formula  symmetry  case  theory  result  measured
tetragonal BaPb2GaO4F  I4/mcm  -  HSE06  computed min. direct gap 3.149 eV  -
rhombohedral Ga2Al3NP4  R3m  -  HSE06  computed min. direct gap 1.125 eV  -
monoclinic C4S6  P21/c  -  r2SCAN+D3(BJ)  computed min. direct gap 1.799 eV  -
monoclinic ordered RbK0.5Na0.5CuP  Pm  -  r2SCAN  computed min. direct gap 1.427 eV  -
rhombohedral Bi2S2Te  R3m  -  HSE06+D3(BJ)  computed min. direct gap 0.949 eV  -
monoclinic AuCl3  P21/c  +1% biaxial strain in the (001) plane  DD-PBE0  computed min. direct gap 3.516 eV  -
trigonal TiPd2O6  P-31m  -  r2SCAN  computed min. direct gap 1.147 eV  -
cubic BN  F-43m  +1.2% shear strain between [110] and [001]  HSE06  computed min. direct gap 10.44 eV; median optical transition energy 14.39 eV; elastic strain energy 1.263 meV per atom; shear stress 5.791 GPa  BN (hexagonal (layered), P63/mmc): smallest direct gap 6.42 eV (film, 300 K, photocurrent excitation spectroscopy)
cubic ordered ZnS0.25Te0.75  P-43m  -  PBE0  computed min. direct gap 2.618 eV  -
trigonal CsK2F3  P-3m1  -  HSE06  computed min. direct gap 7.787 eV; G_Hill 14.85 GPa; aggregate Young's modulus Y (VRH) 37.53 GPa; C11 45.22 GPa; C12 16.03 GPa; C13 18.40 GPa  -
trigonal Y2CAt2  P-3m1  -  HSE06+D3(BJ)  computed min. direct gap 1.597 eV  -
K4CdCl6  R-3c  +1.5% biaxial strain in the (0001) plane  PBEsol  computed min. direct gap 4.157 eV  -
rocksaline MgMoN2  -  +0.5% uniaxial strain along [11-20]  PBEsol  computed min. direct gap 1.598 eV  -
tetragonal ordered Mg0.5Cd0.5Se  P-4m2  on the lattice of MgCdS2  DD-r2SCANH  computed min. direct gap 3.308 eV  -
trigonal B6PBi3Sb2  P3m1  +2.4% uniaxial strain along [1-100]  HSEsol  computed min. direct gap 0.208 eV  -
monoclinic C10H4Cl2N4S4  P21/c  -  HISS  computed min. direct gap 1.668 eV; hole eff. mass (directional harmonic avg.) 0.878 m0  -